Simulation summary

SevenNet-0 (machine-learned potential) gives NiIr [Pm$\bar{3}$m] (pressurized to 1.5 GPa) a volume of 12 Å³ per atom.
SevenNet-0 (machine-learned potential) predicts that RuAl$_{2}$ [I4/mmm] (+2% strain applied along the [100] axis) has a volume of 14 Å³ per atom.
PBEsol gives L12 Fe$_{3}$Pt [Pm$\bar{3}$m] a volume of 12 Å³ per atom. Experimentally, it has a volume of 14.49 Å³/atom (diffraction).
r²SCAN+rVV10 predicts that MgZn2-type W$_{2}$Ni$_{3}$Si has a volume of 12 Å³ per atom.
r²SCAN predicts that Pd [Fm-3m] has a volume of 15 Å³ per atom. In experiments on it, the volume is 14.75 Å³/atom (diffraction).
MACE-MPA-0+D3(BJ) (machine-learned potential) predicts that ordered W$_{0.5}$Mo$_{0.5}$S$_{2}$ [P$\bar{6}$m2] has a volume of 18 Å³ per atom.
Stillinger-Weber (force field) predicts that ordered Cd$_{0.4}$Zn$_{0.6}$Se$_{0.2}$Te$_{0.8}$ [Imm2] (remark: without LO-TO splitting) has a highest zone-center phonon frequency of 294 cm⁻¹.
PET-OMat-S (machine-learned potential) predicts that Si5C4Ge [Imm2] (-2% uniaxial strain along [010]) has an energy relative to the unstrained cell of 4.578 meV/atom and a uniaxial stress, positive in tension of -6.258 GPa.
PBEsol gives hcp Ru [P63/mmc] a density of states within about 0.2 eV of the Fermi level of 0.767 states/eV per atom and a mean Fermi velocity of 6.984 10⁵ m/s.
PBEsol gives rock-salt sodium bromide (biaxially strained by -1.2% in the (001) plane) a lowest optical phonon at the zone centre (negative if imaginary) of 128.7 cm⁻¹, a mean electronic relative permittivity of 2.959, a long-wavelength refractive index (mean over directions) of 1.720 and a birefringence (extraordinary less ordinary index) of 0.000. In experiments on unstrained NaBr (B1, Fm-3m), the refractive index is 1.6412 (at 589 nm). In experiments on unstrained NaBr (NaCl structure, Fm-3m), the electronic permittivity is 2.6 (290 K).
PBEsol gives FePt2Ni [P4/mmm] (-1% uniaxial strain along [001]) a lattice constant a of 3.824 Å, a lattice constant c of 3.593 Å, a density of 15.95 g/cm³, a mean distance to the nearest neighbour of 2.624 Å, a shortest distance from Ni to its first shell of neighbours of 2.624 Å and a longest distance from Ni to its first shell of neighbours of 2.704 Å. In the lab, unstrained FePt2Ni (ferronickelplatinum, P4/mmm) shows a = 3.871, c = 3.635 Å and a density of 15.39 g/cm³ (calculated from X-ray cell).
PBEsol predicts that ordered CuIn$_{0.5}$Ga$_{0.5}$O$_{2}$ [C2/m] (+1% strain applied along the [001] axis) has a mean electron effective mass of 0.46 electron masses.